Computed values

Compound; Space group; System; Method; Remark; Static dielectric constant; lab value
wurtzite-derived ZnSiN₂; -; -1.5% uniaxial strain along [100]; DFT (PBEsol); -; 9.6; -
wurtzite AlN; -; -2.4% biaxial strain in the (10-10) plane; DFT (PBE); -; 8.6; unstrained AlN (2H, P63mc): static permittivity = 8.5
Sr2HfSnO6; Fm-3m; on the lattice of Sr2HfGeO6; DFT (PBEsol); -; 40.0; -
ThO2; Pnma; -; DFT (r2SCAN); -; 36.0; ThO2 (Fm-3m): static permittivity = 18.9 (298 K, at 300 kHz)
α-B; R3̄m; -1.6% biaxial strain in the (10-10) plane; DFT (PBEsol); -; 9.7; unstrained B (β-B, R-3m): static permittivity = 13 (at 0.5 MHz)
ordered Rb₀.₅K₀.₅Cl; P4/mmm; -0.8% uniaxial strain along [001]; DFT (PBE); -; 9.3; -
α-Li₃N; -; -1% biaxial strain in the (0001) plane; DFT (PBE); doubtful; 10.7; unstrained Li3N (P6/mmm): static permittivity = 10.5 (in the basal plane, infrared reflectivity)
Zr3N4; Fd-3m; -; DFT (PBEsol); doubtful; 115.6; Zr3N4 (amorphous): static permittivity = 36 (film, grown by atomic layer deposition)
ferroelectric LiNbO3; R3c; -; DFT (r2SCAN); -; 34.3; static permittivity = 28 (single crystal, along polar axis)
tetragonal PbTiO3; P4mm; +1.2% biaxial strain in the (100) plane; DFT (PBE); -; 32.1; unstrained PbTiO3 (P4mm): static permittivity = 210 (298 K)
In₃ScAl₂N₆; P31m; -2.4% uniaxial strain along [11-20]; DFT (PBE); doubtful; 11.8; -
ordered CaCl₁.₅Br₀.₅; P3m1; -; PBE+D3(BJ); -; 5.4; -
wurtzite AlP; P63mc; +1% biaxial strain in the (0001) plane; revPBE+D3(BJ); -; 10.2; unstrained AlP (zincblende, F-43m): static permittivity = 9.8 (298 K)
B4 MgO; -; +2.25% shear strain between [1-100] and [11-20]; DFT (PBEsol); -; 6.1; unstrained MgO (phase not stated): static permittivity = 9.65 (298 K, 10 kHz to 1 MHz)
columbite-type SnO₂; -; -; r2SCAN+D3(BJ); -; 11.6; SnO2 (P42/mnm): static permittivity = 12.6
γ-CuI; F-43m; -; DFT (PBE); doubtful; 8.0; static permittivity = 6.5 (experimental value quoted from Hanson et al.)